Simulation summary

PET-MAD-S 1.6 (machine-learned potential) run on Ru2 Si1 Zr1 (#225), under 3 GPa finished: orientation-averaged phonon thermal conductivity at 300 K = 22.59 W m⁻¹ K⁻¹, average lattice thermal conductivity of the isotopically pure crystal at 300 K = 25.65 W m⁻¹ K⁻¹
DSH run on Cs1 Rb1 S1 (#166) finished: calculated smallest direct gap = 4.557 eV
LDA (VWN) run on Cu2 Ta1 Ti1 (#47) finished: electronic density of states near the Fermi level (within about 0.2 eV) = 0.934 states/eV per atom, average vF = 4.014 10⁵ m/s
HSE12s run on In1 Ni2 Pd1 (#123), lattice parameters set to Ni2AuIn values (remark: doubtful; without LO-TO splitting) finished: highest-frequency Γ mode without LO–TO splitting = 227 cm^-1
MACE-MPA-0 (machine-learned potential) run on P1 Ru2 Si1 Y1 (#107) finished: minimum optical phonon frequency ω_min at the Γ point (imaginary modes negative) = 111.0 cm^-1
HSE06+D3(BJ) run on 2H-TaS2 (P63/mmc), -1.5% uniaxial strain along [11-20] finished: calculated E_gap = 0.00 eV
HSE06 hybrid DFT run on Cd2Zn3S3Se2 (Imm2), +3% biaxial strain in the (010) plane, other dimensions held finished: calculated E_gap = 2.01 eV
DD-r²SCANH run on CdI2-type HfS2 finished: calculated smallest direct gap = 3.030 eV
rVV10 run on ordered PtS0.75Se0.5Te0.75 (#156) (remark: doubtful) finished: electronic density of states near the Fermi level (within about 0.4 eV) = 0.553 states/eV per atom
HISS run on Ag1 Cu5 (#123), under 5 GPa finished: cell volume per atom = 12.5 Å3/atom
DFT (PBEsol) run on As1 B4 N1 P2 (#6) finished: B0 = 184 GPa
PET-OMat-S (machine-learned potential) run on TaSi4C5 (Cm) (remark: without LO-TO splitting) finished: highest-frequency Γ mode without LO–TO splitting = 978 cm^-1
HSE06 hybrid DFT run on ZrTiAs (I4/mmm) finished: electronic density of states near the Fermi level (within about 0.4 eV) = 0.424 states/eV per atom
DFT (PBEsol) run on ordered Zn0.25Cd0.75Te (#25) finished: polycrystalline transverse sound velocity = 1.656 km/s, ΘD (elastic) = 173.4 K
DFT (PBEsol) run on TiAu4Al (Cmmm) finished: minimum optical phonon frequency ω_min at the Γ point (imaginary modes negative) = 28.50 cm^-1
HSE06 hybrid DFT run on In2 Mg3 Se6 (#146) finished: calculated E_gap = 1.99 eV
DFT (PBEsol) run on Cl6 Hg1 In1 Tl1 (#149) finished: minimum optical phonon frequency ω_min at the Γ point (imaginary modes negative) = 29.21 cm^-1, mean electronic dielectric constant ε∞ = 3.700, n_avg (long-wavelength limit, mean over directions) = 1.923
DD-PBE0 run on Cl2 Ge1 I2 Pb1 (#2) finished: calculated E_gap = 3.48 eV
r2SCAN meta-GGA run on K3H3BrCl2I3 (P1) finished: highest Γ-point phonon frequency of the simulation cell = 2115 cm^-1, mixing energy relative to KHClI and KHBrI in the Pm structure = 0.090 meV atom⁻¹
DFT (PBEsol) run on Ag1 Ti1 (#164), superlattice with a 2 + 2 repeat finished: cell volume per atom = 16.7 Å3/atom [experiment: Ag1 Ti1 (P4/mmm): volume = 17.17 Å³/atom (diffraction)]
r2SCAN meta-GGA run on ordered MgZn0.5Cd0.5TiO4 (#44) finished: minimum optical phonon frequency ω_min at the Γ point (imaginary modes negative) = 42.74 cm^-1
r²SCAN+SOC run on C54 TiGe2 (#70) finished: electronic density of states near the Fermi level (within about 0.2 eV) = 0.330 states/eV per atom
r2SCAN meta-GGA run on Al2 B1 Ga2 Sb5 (#160) finished: density ρ = 5.003 g/cc, mean NN distance = 2.548 angstrom, a-axis lattice constant = 4.231 angstrom, lattice constant c = 52.22 angstrom, average Sb-site bond length (first coordination sphere) = 2.594 angstrom
DFT (PBEsol) run on K2PtSeS (C2/c) finished: cell volume per atom = 25.1 Å3/atom